Within PET-MAD-S 1.6+D3(BJ) (machine-learned potential), Cu₂HgGeS₂Se₂ in Fmm2, no. 42 is found to have a polycrystalline shear modulus in the Voigt-Reuss-Hill approximation of 24.42 GPa, an aggregate Young's modulus Y (VRH) of 65.26 GPa, a ν_VRH of 0.336, an isotropic aggregate V_P of 4.025 km/s, a shear sound speed (polycrystalline) of 1.999 km/s and a Debye temperature (elastic) of 241.6 K.
The (010) surface plane of ordered Zr₀.₅Ti₀.₅MoC₂ in C2/m, no. 12 (t_film = 7.7 Å) was studied in DFT (PBEsol), where its surface energy per unit area equals 3.18 J m⁻².
Within PET-OMat-S (machine-learned potential), the neutral C interstitial (Cᵢ) in TaNi in P4/mmm, no. 123 (32-atom supercell, Ni-rich conditions) is found to have an energy of formation of 0.72 eV.
A (100) film of InGaN2 (about 8 Å thick ({11-20} on the underlying hexagonal axes), with Y for the outermost In) was studied in DFT (r2SCAN), where its computed minimum direct band gap equals 1.389 eV.
ordered Ba₀.₂₅Sr₀.₇₅LaNSe in P1, no. 1 was studied in PET-OMat-S (machine-learned potential), where its shear sound speed (polycrystalline) equals 2.097 km/s and its Debye temperature (elastic) equals 228.0 K.
In₂S₂Se in R-3m, no. 166 was studied in MACE-MPA-0+D3(BJ) (machine-learned potential), where its V/N equals 23.0 A^3/atom.
Within BLYP, Zr5Se5O3 in Cm (remark: doubtful: it includes the strain energy of another functional's geometry) is found to have a ΔE_mix vs. R-3m Zr₅O₈ and R-3m Zr₅Se₈ of 25.15 meV atom⁻¹.
Within DFT (LDA), Ti₂PdSiGe in Pmc2₁, no. 26 is found to have a V/N of 14.7 A^3/atom.
Mg₂Ni₃P in P6₃/mmc, no. 194 was studied in DFT (LDA), where its electronic DOS in a window of about ±0.4 eV centered on the Fermi energy equals 0.505 states/eV per atom.
A neutral Zr monovacancy (V(Zr)) in ZrRhAs in F-43m, no. 216 (24-site supercell) was studied in hybrid DFT (HSE06), where its computed widest band gap in the vicinity of the Fermi level equals 0.955 eV and its computed E_gap (HOMO-LUMO) equals 0.000 eV.
Within DFT (PBEsol), LaPSe in Pnma, no. 62 is found to have a computed E_g of 0.00 eV.
Within HSE03, the (110) surface of CoNiAs in F-43m (7.6 Å film) is found to have a computed E_g of 0.00 eV.
A neutral Hf monovacancy (V(Hf)) (site 1 of 4) in a sheet of ordered Hf₀.₈Ti₀.₂S₀.₂Se₁.₈ (30-site supercell) was studied in rSCAN (remark: doubtful: the moment doesn't fit the electron count, so bands are partly filled on this k-mesh), where its total spin magnetic moment of the cell equals 0.667 Bohr magnetons and its maximum site-projected spin moment equals 0.401 Bohr magnetons.
The (11-20) surface plane of ordered Mg₀.₂₅Cd₀.₂₅Hg₀.₅Te in R3m, no. 160 (t_film = 9.2 Å) was studied in PET-OMat-S+D3(BJ) (machine-learned potential), where its surface energy per unit area equals 0.33 J m⁻².
Sc₆TeS₄ in C2/m, no. 12 was studied in DFT (PBEsol), where its computed E_g equals 0.00 eV.
I substituting for S (site 2 of 3) in GeS2 in Fdd2 (1 in 24) was studied in HISS, where its computed E_gap (HOMO-LUMO) equals 1.328 eV, its total spin magnetic moment of the cell equals 1 Bohr magnetons and its maximum site-projected spin moment equals 0.235 Bohr magnetons.
Within hybrid DFT (HSE06), ordered Mg₀.₂₅Hg₀.₂₅Zn₀.₅S in I-42m, no. 121 is found to have a computed widest band gap in the vicinity of the Fermi level of 2.672 eV and a computed E_gap (HOMO-LUMO) of 2.672 eV.
SrCuGa₂Al in I-4m2, no. 119 was studied in hybrid DFT (HSE06), where its computed E_g equals 0.00 eV.
The (11-20) surface of ScZnIn in P63mc (6.7 Å film) was studied in hybrid DFT (HSE06), where its computed E_g equals 0.00 eV.
A neutral Zr monovacancy (V(Zr)) (site 1 of 2) in zirconia in C2/m, no. 12 (36-site supercell) was studied in hybrid DFT (HSE06), where its computed widest band gap in the vicinity of the Fermi level equals 2.503 eV, its computed E_gap (HOMO-LUMO) equals 1.402 eV, its total spin magnetic moment of the cell equals 4 Bohr magnetons and its maximum site-projected spin moment equals 0.907 Bohr magnetons. In the lab, undoped ZrO2 (phase not stated) shows a band gap of 5.8 eV.
Within optPBE-vdW, a S dopant on a Br site (S(Br)) in WOBr₂I₂ in C2/m, no. 12 (dopant: S, 10%) is found to have an electronic DOS in a window of about ±0.4 eV centered on the Fermi energy of 0.343 states/eV per atom.
Within DFT (r2SCAN), TiV2Si6 in C222 is found to have a lattice constant a of 4.603 Å, a b lattice parameter of 7.937 Å and a c-axis length of 6.386 Å.
Within DFT (r2SCAN), rubidium in I4/mmm, no. 139 is found to have a V/N of 95.0 A^3/atom. In experiments on Rb (Im-3m), the volume is 87.10 Å³/atom (5 K, diffraction).
A neutral Nb monovacancy (V(Nb)) in Nb₂RhCo in P4/mmm, no. 123 (32-site supercell) was studied in vdW-DF3-opt1, where its electronic DOS in a window of about ±0.4 eV centered on the Fermi energy equals 0.999 states/eV per atom.
Within SOGGA, Cu₂HgSnSe₃S in Cm, no. 8 is found to have a V/N of 23.0 A^3/atom.
TaTi₃Nb₁₀Pd₂ in Pmmm, no. 47 was studied in DFT (r2SCAN), where its avg. distance from Ti to its 8 NNs equals 2.819 Å.
A neutral Te monovacancy (V(Te)) (site 4 of 5) in Mg₂Cd₄SeTe₅ in Pmm2, no. 25 (24-atom cell, chemical potentials of the pure elements) was studied in PBEsol+D3(BJ) (remark: doubtful: it includes the strain energy of another functional's geometry), where its energy of formation equals 3.06 eV.
The (100) surface plane of NbSiSb in P4/nmm, no. 129 (t_film = 9.1 Å) was studied in MACE-MPA-0 (machine-learned potential), where its surface energy per unit area equals 1.43 J m⁻².
The (10-10) surface of CaCu2Si in P63/mmc (7.0 Å film) was studied in DFT (r2SCAN), where its computed E_g equals 0.00 eV.
A neutral Al-on-In antisite defect (Al(In)) (site 1 of 3) in ordered In₀.₃₇₅Ga₀.₃₇₅Al₀.₂₅As in R3m, no. 160 (64-atom cell, chemical potentials of the pure elements) was studied in hybrid DFT (HSE06) (remark: doubtful: it includes the strain energy of another functional's geometry), where its energy of formation equals -0.67 eV.
Within DFT (PBEsol), Pt₂PdF₉ in P321, no. 150 is found to have a lattice constant a of 5.321 Å and a c-axis length of 7.285 Å.
Within DFT (r2SCAN), Ru6Co6Cu3Ni in Fmm2 is found to have an electronic DOS in a window of about ±0.4 eV centered on the Fermi energy of 0.889 states/eV per atom, a spin polarisation of the electronic states near the Fermi level of -5.21 % and a maximum site-projected spin moment of 2.051 Bohr magnetons.